| Formula | Space group | Case | Functional | Remark | Result | observed |
|---|---|---|---|---|---|---|
| BaSr3C8 (barium strontium carbide) | C2 | - | PET-OMat-S (machine-learned potential) | - | compression modulus 44 GPa | - |
| Cu2GeSe3 | P31m | - | DFT (PBEsol) | - | ΔEf -0.16 eV atom⁻¹ | Cu2GeSe3 (Cc): formation enthalpy -173.9 kJ/mol (powder, 298 K, EMF with a solid Cu+ electrolyte) |
| MgZnTe2 (magnesium zinc telluride) | Pmc2_1 | -2.4% (100) biaxial strain | DFT (PBEsol) | without LO-TO splitting | highest-frequency Γ mode without LO–TO splitting 268 1/cm | - |
| intermetallic Ta2Pd | I4/mcm | lattice parameters set to Ta2Ni values | HSE12 | - | D(E) averaged from about 0.2 eV below to about 0.2 eV above EF 0.623 states/eV per atom | - |
| intermetallic NbIrZn | P-62m | - | SG4 | - | D(E) averaged from about 0.2 eV below to about 0.2 eV above EF 0.827 states/eV per atom | - |
| Cs2HgSnS4 (cesium mercury tin sulfide) | C2 | - | DFT (r2SCAN) | doubtful: two programs disagree under PBEsol | hole eff. mass (directional harmonic avg.) 2.550 m0 | - |
| BeZnSn2P2As2 | P1 | - | DD-r2SCANH | - | calculated direct gap Eg,dir 1.574 eV | - |
| V2CSi | Pmn21 | - | DFT (PBEsol) | - | average volume per atom 11.3 Å^3/atom | - |
| intermetallic MoRuNi2 | I-4m2 | - | MACE-MPA-0 (machine-learned potential) | without LO-TO splitting | highest-frequency Γ mode without LO–TO splitting 203 1/cm | - |
| kesterite Cu2ZnSnSe4 | I-4 | ε_[001] = -3%, uniaxial | DFT (r2SCAN) | - | average volume per atom 22.9 Å^3/atom | unstrained Cu2ZnSnSe4 (I-42m): volume 22.93 Å³/atom (diffraction) |
| KAgSe (potassium silver selenide) | P4/nmm | [001], [110] shear strain component = +5.4% | r2SCAN+D3(BJ) | - | strain energy per atom 2.738 meV per atom; shear stress component 0.648 GPa | - |
| In2SbBi | P-4m2 | - | DFT (PBEsol) | - | average volume per atom 36.3 Å^3/atom | - |
| LaAuZn2Sn | I4mm | - | vdW-DF-C09 | - | average volume per atom 21.6 Å^3/atom | - |
| PbSiC | Imm2 | - | rMS-RPBEl | - | ΔEf 0.97 eV atom⁻¹ | - |
| MgCdZnO3 (magnesium cadmium zinc oxide) | P3m1 | under an applied pressure of 5 GPa | DFT (PBEsol) | without LO-TO splitting | highest-frequency Γ mode without LO–TO splitting 628 1/cm | - |
| ZnGa2SiN4 | Pmm2 | - | DFT (r2SCAN) | - | average volume per atom 10.9 Å^3/atom | - |
| CsKH2I4 | I422 | - | HSE06+BSE | - | ground-state direct-exciton binding energy 0.716 eV; lowest optically allowed excitonic transition energy 3.952 eV; RI at 589 nm (incl. excitons) 2.140 | - |
| Li3GdAs2 | P-3m1 | - | WC | - | net spin moment 1.17 μ_B/atom | - |
| intermetallic ScLaZnIn | F-43m | - | MACE-MPA-0 (machine-learned potential) | - | Hill-averaged shear modulus GH 20.63 GPa; E_Hill 55.00 GPa; C11 70.94 GPa; C12 46.79 GPa; C44 29.53 GPa; Poisson's ratio (Voigt–Reuss–Hill average) 0.333 | - |
| intermetallic CaMgAu2Sn | I-4m2 | - | OFR2 | - | ΔEf -0.58 eV atom⁻¹ | - |
| Sc2AlN3 | P-3m1 | +2.4% biaxial strain in the (0001) plane | DFT (r2SCAN) | doubtful: two programs disagree under PBEsol | phonon thermal conductivity perpendicular to the c-axis at room temperature 11.75 W/(m·K) | - |
| WV3N4 (tungsten vanadium nitride) | Pmm2 | - | MS2 | doubtful: it includes the strain energy of another functional's geometry | ΔEf -1.06 eV atom⁻¹ | - |
| intermetallic LaLu2In3 | P4/mmm | - | DFT (PBEsol) | - | lowest optical phonon frequency at Γ (imaginary shown as negative) 60.84 1/cm | - |
| NiAs-type MgTe | P63/mmc | +4.5% shear strain between [1-100] and [11-20] | DFT (r2SCAN) | - | mean nearest-neighbor separation 2.940 Å; minimum first-shell coordination distance d_min of Mg 2.940 Å; maximum first-shell bond length around magnesium 3.011 Å | - |
| NbWMo4 | Cmmm | - | BEEF-vdW | - | calculated energy band gap 0.00 eV | - |
| HfTeHBr | R3m | - | r2SCAN+D3(BJ) | - | average volume per atom 20.8 Å^3/atom | - |
| As2Se3 | Pnma | lattice parameters set to As2S3 values | rVV10 | - | mean nearest-neighbor separation 2.499 Å; mean first-shell distance ⟨R⟩ for the Se site 2.546 Å | - |
| intermetallic ScTi | P-3m1 | 2:2 superlattice | DFT (PBEsol) | - | calculated energy band gap 0.00 eV | - |
| cubic AlN | F-43m | +1% (001) biaxial strain | DFT (PBEsol) | - | strain energy per atom 1.691 meV per atom; avg. in-plane stress (+ = tension) 2.585 GPa | - |
| HfTaNbC2 (hafnium tantalum niobium carbide) | Imm2 | +2% (001) biaxial strain | DFT (r2SCAN) | - | cell parameter a 3.281 Å; unit-cell edge length b 4.440 Å; c lattice constant 9.714 Å; density ρ 11.18 g/cm3; mean nearest-neighbor separation 2.206 Å; minimum first-shell coordination distance d_min of Ta 2.177 Å | - |
| Zn3InGaS6 (zinc indium gallium sulfide) | R3m | - | MACE-MPA-0 (machine-learned potential) | - | Hill-averaged shear modulus GH 23.84 GPa; E_Hill 63.17 GPa; C11 100.6 GPa; C12 48.73 GPa; C13 38.94 GPa; C33 89.75 GPa | - |
| Ti2RuSi2 (titanium ruthenium silicide) | Immm | +1.6% (001) biaxial strain | hybrid DFT (HSE06) | - | average volume per atom 14.8 Å^3/atom | - |